DFT results

[DFT (r2SCAN)] Zr3CoC in Cmcm (remark: the magnetic order is undecided): maximum local moment m_max = 1.10 μB, μ_0M_s = 0.00 T, magnitude of the spin polarisation P at the Fermi energy = 0.00 %, lowest energy among non-FM spin configurations, referenced to FM = -2 meV per magnetic atom
[the Hubbard-I limit (on PBEsol, with multiplets scaled to measurement)] Sm4AsS3 in C2/m: position of the empty 4f level relative to EF = 0.64 eV, lanthanide valence in the Hubbard-I approximation = 3
[r²SCAN+rVV10] AuInMoS4 in P1: cell volume per atom = 21 A^3/atom
[DFT (r2SCAN)] SrNi3B3 in P-1: bulk modulus K = 113 GPa
[DFT (r2SCAN)] ZrCoPd2 in P3m1: heat of formation = -0.5 eV/atom
[hybrid DFT (HSE06)] VBO4 in C2221: theoretical minimum direct band gap = 4.52 eV, D_calc = 2.36 g cm⁻³, E_compound − E_competing phases = -5 meV per atom
[DFT (r2SCAN)] Ca2Fe3RuSi4 in P1: total magnetic moment per atom = 0.0 μ_B/atom
[r²SCAN+rVV10] AlSbO3S in P-1: D_calc = 3.92 g cm⁻³, E_compound − E_competing phases = 46 meV per atom, E_coh per atom = 5.03 eV/atom
[r²SCAN+rVV10] CuAl2SbO6 in P63/mcm: total magnetic moment per atom = 0.0 μ_B/atom
[r²SCAN+rVV10] RbCO2N4 in C2/c: heat of formation = -0.2 eV/atom
[r²SCAN+U] ferric titanate in Cmc21: magnetisation μ₀M with spins free to rotate = 0.00 T, net magnetic moment per magnetic atom with unconstrained spin directions = 0.00 μB
[DFT (r2SCAN)] ZrFe3Si2 in P6/mmm: maximum local moment m_max = 2.37 μB, μ_0M_s = 0.00 T, magnitude of the spin polarisation P at the Fermi energy = 0.00 %, lowest energy among non-FM spin configurations, referenced to FM = -111 meV per magnetic atom